Simulation summary

formula & symmetry & system & method & atomic volume [Å^3/atom] & lab value \\
\hline
LaHfFe$_2$ & Pmmn & - & DFT-r2SCAN & 20.6 & - \\
Sr3Sn3N4 & C2 & no spin & DFT-r2SCAN & 21.8 & - \\
calcium scandium oxide & C2/m & - & DFT-r2SCAN & 12.1 & CaSc2O4 (Pnma): volume = 12.20 Å³/atom (diffraction) \\
Zr$_2$CrAg & P4/n & - & DFT-r2SCAN & 19.6 & - \\
Ti$_3$CrCo$_4$Si$_4$ & Pm & - & DFT-r2SCAN & 12.6 & - \\
Rh$_7$IrAl$_8$ & Pm$\bar{3}$m & - & DFT-r2SCAN & 13.2 & - \\
Sr$_2$Cu$_3$Co$_2$N$_3$ & P4$_2$/mmc & - & DFT-r2SCAN & 14.9 & - \\
ZrMo$_2$O$_6$ & Pbcn & - & DFT-r2SCAN & 11.5 & - \\
Cu2MoO5 & C2/c & - & DFT-r2SCAN & 12.3 & - \\
GeVO$_4$ & P$\bar{1}$ & - & r2SCAN+U & 9.5 & - \\
rhombohedral HfZrSnO5 & R-3m & - & r2SCAN+rVV10 & 13.5 & - \\
CsMgAlF6 & Imma & - & DFT-r2SCAN & 14.1 & - \\